PtReS4 (P2/m, no. 10) (P = 1 GPa) was studied in rev-vdW-DF2, where its a equals 5.037 Å, its lattice parameter b equals 3.323 Å, its cell length c equals 6.335 Å, its crystal density equals 7.986 g/cc, its average nearest-neighbor distance ⟨d_NN⟩ equals 2.389 Å and its shortest Re nearest-neighbour distance equals 2.380 Å.

NiCu7 (Cmmm) (at 12 GPa) was studied in PBE, where its a equals 5.022 Å, its lattice parameter b equals 7.034 Å, its cell length c equals 5.021 Å, its crystal density equals 9.429 g/cc, its average nearest-neighbor distance ⟨d_NN⟩ equals 2.496 Å and its shortest Ni nearest-neighbour distance equals 2.495 Å.

TiNbO4 (Pmma, no. 51) (uniaxially strained by -0.75% along [010]) was studied in r2SCAN, where its a equals 3.889 Å, its lattice parameter b equals 6.102 Å, its cell length c equals 9.168 Å, its crystal density equals 3.126 g/cc, its average nearest-neighbor distance ⟨d_NN⟩ equals 1.893 Å and its shortest Nb nearest-neighbour distance equals 1.846 Å.

cubic Cs3Sb was studied in PBEsol, where its a equals 9.044 Å, its crystal density equals 4.673 g/cc, its average nearest-neighbor distance ⟨d_NN⟩ equals 3.916 Å, its shortest Sb nearest-neighbour distance equals 3.916 Å and its d_max from Sb to its first coordination shell equals 3.916 Å. Measurements on it find a = 9.15 Å and a density of 4.4 g/cm³ (cubic).